| Formula | Space group | System | Functional | Remark | Result | expt. |
|---|---|---|---|---|---|---|
| Cr5Ta3N4 | #99 | - | GGA-PBEsol | doubtful | density of states within about 0.4 eV of the Fermi level 0.403 states/eV per atom; spin polarisation near the Fermi level 6.78 %; largest spin moment on one atom 1.967 μB | - |
| Tl4SiS4 | Cc | Cd substituting for Tl (site 1 of 4), 6.25% Cd | r2SCAN meta-GGA | - | net spin moment of the cell 1 μB; largest spin moment on one atom 0.184 μB | - |
| Ni2Co5Rh | #59 | - | GGA-PBEsol | without LO-TO splitting | top optical phonon 297 cm⁻¹ | - |
| Au5Sc | #189 | - | PET-OMAD-S (machine-learned potential) | - | volume 17.3 Å³ per atom | - |
| Ta2NbRu | Fm-3m | (110) surface, 13.5 Å film | HSE06 hybrid DFT | - | density of states within about 0.2 eV of the Fermi level 0.589 states/eV per atom | - |
| SnGdO | #129 | - | HSE06 hybrid DFT | doubtful | density of states within about 0.4 eV of the Fermi level 0.188 states/eV per atom | - |
| K2P3 | Fddd | neutral K vacancy (8-fold site), 40-atom cell, P-rich | r2SCAN meta-GGA | - | defect formation energy 0.71 eV | - |
| Cu2Ca3 | #127 | Pt incorporated on the Cu sublattice, 1 out of 12 | HSE06 hybrid DFT | - | density of states within about 0.4 eV of the Fermi level 0.548 states/eV per atom | - |
| SnMgKCsS4 | #23 | - | HSE06 hybrid DFT | - | mean electron mass 0.37 electron masses | - |
| Al5Ga3N7P | #156 | Sn incorporated on the Al sublattice (site 1 of 5), 1 out of 15 | r2SCAN+D3(BJ)-ATM | doubtful: the moment doesn't fit the electron count, so bands are partly filled on this k-mesh | net spin moment of the cell 0.521 μB; largest spin moment on one atom 0.087 μB | - |
| Rb2O (11-20) | #166 | 4.2 Å thin film | AM05 | doubtful: the cells may differ in a second way, such as a distortion that only some of them made, so their differences needn't come from the stated change | ionization potential 1.05 eV | - |
| BaAu2P4 | Fddd | - | r2SCAN meta-GGA | - | volume 23.2 Å³ per atom | volume 22.54 Å³/atom (293 K, diffraction) |